{"formula": "hafnium tantalum nitride (HfTaN3)", "sg": "Pnma", "xc": "DFT-HSE06", "volume [Å³ per atom]": 10.5}
{"formula": "thallium lanthanum silver telluride (Tl2LaAg2Te4)", "sg": "C2/m", "xc": "r2SCAN+rVV10", "volume [Å³ per atom]": 31.1}
{"formula": "magnesium platinum oxide (MgPtO3)", "sg": "R3c", "xc": "DFT-r2SCAN", "volume [Å³ per atom]": 10.5}
{"formula": "Rb2Pt(CN)4 (rubidium platinocyanide)", "sg": "Imma", "xc": "r2SCAN+rVV10", "volume [Å³ per atom]": 20.3, "experiment": "volume = 21.08 Å³/atom (diffraction)"}
{"formula": "yttrium thallium nitride (Y3TlN)", "sg": "Pm-3m", "xc": "DFT-r2SCAN", "volume [Å³ per atom]": 22.2}
{"formula": "TiS3 (titanium trisulphide)", "sg": "P21/m", "xc": "r2SCAN+rVV10", "volume [Å³ per atom]": 18.6, "experiment": "volume = 18.12 Å³/atom (293 K, diffraction)"}
{"formula": "gallium chromium telluride (Ga2CrTe4)", "sg": "P-3m1", "xc": "r2SCAN+rVV10", "volume [Å³ per atom]": 29.5}
{"formula": "monoclinic gallium sesquiselenide", "xc": "r2SCAN+rVV10", "volume [Å³ per atom]": 24.6, "experiment": "volume = 24.56 Å³/atom (diffraction)"}
{"formula": "Pd-Ag compound Pd8Ag", "sg": "I4/mmm", "xc": "DFT-r2SCAN", "volume [Å³ per atom]": 15.2}
{"formula": "scandium zirconium oxide (Sc3ZrO)", "sg": "Pm-3m", "case": "spin polarization neglected", "xc": "r2SCAN+rVV10", "volume [Å³ per atom]": 18.3}
{"formula": "La3Ga5O12 (lanthanum gallium garnet)", "sg": "Ia-3d", "xc": "DFT-HSE06", "volume [Å³ per atom]": 12.7}
{"formula": "Ba-Hg-Bi compound BaHg2Bi", "sg": "Fm-3m", "xc": "r2SCAN+rVV10", "volume [Å³ per atom]": 30.5}
{"formula": "Cd7Mg8SrTe4Se12", "sg": "P1", "xc": "HSEsol", "volume [Å³ per atom]": 28.9}
{"formula": "strontium iron iridium oxide (Sr2FeIrO6)", "sg": "P-1", "xc": "DFT-r2SCAN", "volume [Å³ per atom]": 12.2}
{"formula": "maricite-type sodium nickel orthophosphate", "xc": "r2SCAN+U", "volume [Å³ per atom]": 10.5}
{"formula": "magnesium mercury ruthenium sulfide (Mg3Hg12RuS16)", "sg": "I-43m", "xc": "r2SCANh", "volume [Å³ per atom]": 24.9}
{"formula": "Ag3AsO4 (trisilver arsenate)", "sg": "P-43n", "xc": "DFT-r2SCAN", "volume [Å³ per atom]": 14.5, "experiment": "volume = 14.31 Å³/atom (diffraction)"}
{"formula": "iridium germanide (Ir3Ge)", "sg": "I4/mcm", "xc": "DFT-r2SCAN", "volume [Å³ per atom]": 14.3}
{"formula": "barium magnesium antimonide (BaMg2Sb2)", "sg": "P-3m1", "xc": "r2SCAN+rVV10", "volume [Å³ per atom]": 32.1, "experiment": "volume = 31.92 Å³/atom (diffraction)"}
{"formula": "holmium tantalum nitride (HoTaN2)", "sg": "Pnma", "xc": "DFT-r2SCAN", "volume [Å³ per atom]": 12.4}
{"formula": "Ba8NiNb7O28", "sg": "Cm", "xc": "HSEsol", "volume [Å³ per atom]": 19.7}
{"formula": "bismuth gallium telluride (BiGaTe2)", "sg": "R3m", "xc": "DFT-r2SCAN", "volume [Å³ per atom]": 34.0}
{"formula": "Ti15PtSr4Ba12O48", "sg": "Cm", "xc": "r2SCANh", "volume [Å³ per atom]": 12.6}
{"formula": "niobium nickel germanide (NbNi47Ge16)", "sg": "I4/mmm", "xc": "DFT-r2SCAN", "volume [Å³ per atom]": 11.2}